DFT results

Task: estimate the DFT-HSE06 result for the magnesium silicon diphosphide (010) surface (Pna2₁, #33) (12.1 Å film).
Answer: calculated band-gap energy 2.43 eV
In experiments on bulk MgSiP2 (chalcopyrite, I-42d), the band gap is 2.34 eV (UV-vis-NIR transmittance).

Q: What does HSE06@PBE give for a sheet of HfSn3Se3S5?
A: The electron affinity (EA) is 5.53 eV.

Task: estimate the DFT-PBEsol result for the MgBe₂As₂ (112̄0) surface (P3̄m1, #164) (7.5 Å film).
Answer: E_vac − E_VBM 4.84 eV

Q: What does HSE06@PBE give for an isolated sheet of AgBiPCl (R3m, #160) (1 layer)?
A: The calculated smallest direct gap is 1.815 eV.